In experiments on Cu2ZnGeS4 (orthorhombic, Pmn21), the band gap is 2.1 eV. In experiments on Cu2ZnGeS4 (Pmn21), the smallest direct gap is 2.38 eV (300 K, electrolyte electroreflectance). Within HSE06, wurtzite-kesterite Cu2ZnGeS4 is found to have a theoretical minimum vertical gap between the valence and conduction bands of 2.01 eV and a theoretical Eg (with SOC) of 2.01 eV.
Within r2SCAN, CaMgFeTe3 (Cc) is found to have a site magnetic moment (max.) of 3.38 μ_B, a magnetisation μ0M of 0.00 T and a magnetic energy difference ΔE = E_other − EFM (lowest-energy other order) of -29 meV per magnetic atom.
Within r2SCAN, Sc2TiMn3Si3 (Amm2) (remark: the magnetic order is undecided) is found to have a site magnetic moment (max.) of 3.33 μ_B, a magnetisation μ0M of 0.00 T, an absolute DOS spin polarization at EF of 0.00 % and a magnetic energy difference ΔE = E_other − EFM (lowest-energy other order) of -4 meV per magnetic atom.
NaBaTaTcO6 (F-43m) was studied in HSE06, where its formation energy from the elements equals -2.48 eV per atom.
Lu3Co4Tl3 (Cmmm, #65) (double counting: fixed, kelvin: 600) was studied in PBEsol+DMFT at 600 K with a fixed double counting, paramagnetic, where its DMFT-calculated electronic gap of the paramagnet equals 0.0 eV, its DMFT mass enhancement equals 2.30, its Sommerfeld coefficient γ per formula unit from DMFT equals 106.4 mJ/(mol K²), its largest screened local moment along one axis from paramagnetic DMFT equals 0.94 μ_B and its largest equal-time local moment along one axis in DMFT equals 1.63 μ_B.
Within r2SCAN, CaMnFeNbN4 (P-421m) is found to have a site magnetic moment (max.) of 3.06 μ_B, a magnetisation μ0M of 0.00 T and a magnetic energy difference ΔE = E_other − EFM (lowest-energy other order) of -160 meV per magnetic atom.
TiCrGe (Pnma, #62) was studied in r2SCAN, where its net spin moment equals 0.00 μ_B/atom.
Within HSE06, B4O3N2 (Fdd2, #43) is found to have a theoretical band gap Eg of 6.01 eV.
Mg4Nb2O9 (P-3c1, #165) (gap: HSE06, wavelength: 589, thickness: 500) was studied in r2SCAN with independent particles and HSE06's gap, at 589 nm, where its refractive index at 589 nm (for photon energies below the direct gap) equals 2.00 and its optical birefringence at λ = 589 nm (provided ħω is below the direct bandgap) equals 0.073.
RuTeS (Pnma, #62) was studied in r2SCAN+rVV10, where its net spin moment equals 0.00 μ_B/atom.
YScPa2O8 (P-42m, #111) was studied in r2SCAN, where its formation energy from the elements equals -3.95 eV per atom.
Gd2Mg2O5 (P-3m1) was studied in PET-OMat, harmonic, on a structure that the potential relaxed and DFT didn't, where its MLIP-predicted lowest ω_opt(Γ) (< 0 if imaginary) equals 14 cm^-1, its maximum phonon frequency at Γ from a machine-learned interatomic potential (no NAC) equals 667 cm^-1, its lowest cell-doubling zone-boundary phonon frequency (MLIP, imaginary modes shown as negative) equals 7 cm^-1, its most negative phonon frequency (MLIP, 0 if no imaginary modes) equals 0 cm^-1, its maximum phonon frequency (machine-learning potential) equals 667 cm^-1 and its first moment of the normalised phonon DOS from a machine-learned potential equals 315 cm^-1.
Within r2SCAN, Nb2V5Cu3 (Pmm2, #25) is found to have a site magnetic moment (max.) of 1.55 μ_B, a magnetisation μ0M of 0.02 T and an absolute DOS spin polarization at EF of 2 %.
Lu5Cu3O12 (I213, #199) was studied in r2SCAN+U, where its volume equals 12.6 Å³ per atom.
InRhTiO5 (P21/c) was studied in r2SCAN, where its theoretical band gap Eg equals 1.34 eV.
Within r2SCAN+U, Mg2Fe3SbO9 (P63/mcm, #193) is found to have a crystal density of 4.83 g/cm³ and a decomposition energy ΔEd (compound minus competing phases) of 49 meV per atom.
LiCuO2 (R-3m) was studied in r2SCAN+U, where its crystal density equals 4.98 g/cm³ and its decomposition energy ΔEd (compound minus competing phases) equals 9 meV per atom.
The (101) facet of Ba4TiTa3O12 (P4/mmm, #123) was studied in PBEsol, where its specific surface energy equals 1.48 J m-2.
LaMg2GaO5 (P-1, #2) was studied in r2SCAN, where its net spin moment equals 0.00 μ_B/atom.
Within r2SCAN+rVV10, Bi3GaSe6 (P-3m1, #164) is found to have a net spin moment of 0.00 μ_B/atom.
Within r2SCAN, the (211) facet of BaV4O6 (P4/mmm, #123) is found to have a specific surface energy of 1.48 J m-2.
Measurements on NaSb (P21/c) find a formation enthalpy of -66.2 kJ/mol (at 298 K). Within the RPA on formation and cohesion (on r2SCAN's orbitals), NaSb (P21/c, #14) is found to have a RPA cohesive energy of 2.31 eV per atom and an energy of formation from the elements within the RPA of -0.44 eV per atom.
In2SnTe (I-42d, #122) was studied in r2SCAN, where its formation energy from the elements equals -0.24 eV per atom.
GeW2S6 (Pm, #6) was studied in r2SCAN+rVV10, where its crystal density equals 5.84 g/cm³, its decomposition energy ΔEd (compound minus competing phases) equals 45 meV per atom and its cohesive energy per atom equals 5.07 eV per atom.
The (023) facet of MnTc3O8 (C2/m, #12) was studied in r2SCAN, where its work function equals 5.49 eV.
In the lab, BiFeO3 (perovskite) shows a saturation moment per atom of 0.01 μB (in a saturating field, 5 K, weak ferromagnetism of canted antiferromagnet, epitaxial film, SQUID magnetometry). Within r2SCAN+U, α-BiFeO3 is found to have a net spin moment of 0.00 μ_B/atom.
FeNiAs (P4/nmm, #129) was studied in PBEsol, where its formation energy from the elements equals -0.20 eV per atom.
Ag2PtMoTe6 (P-31m, #162) was studied in r2SCAN+rVV10, where its crystal density equals 7.91 g/cm³, its decomposition energy ΔEd (compound minus competing phases) equals 223 meV per atom, its cohesive energy per atom equals 3.37 eV per atom and its D(EF) equals 0.78 per eV per atom.
Within HSE06, LiInSi2N4 (Pc, #7) is found to have a volume of 10.8 Å³ per atom.
When Ba3Zr2S7 (P42/mnm) is measured, the band gap is 1.28 eV (single crystal, 295 K, photoluminescence peak). Within an optimally tuned hybrid with spin-orbit coupling, Ba3Zr2S7 (P42/mnm) is found to have a theoretical band gap Eg of 1.92 eV.
Mg2V5O8 (P42/mmc, #131) was studied in r2SCAN+U, where its shear elastic modulus equals 110 GPa and its Young's modulus equals 277 GPa.
Within r2SCAN+rVV10, Bi2ZnZrO6 (Cmc21, #36) is found to have a crystal density of 8.25 g/cm³ and a cohesive energy per atom of 5.07 eV per atom.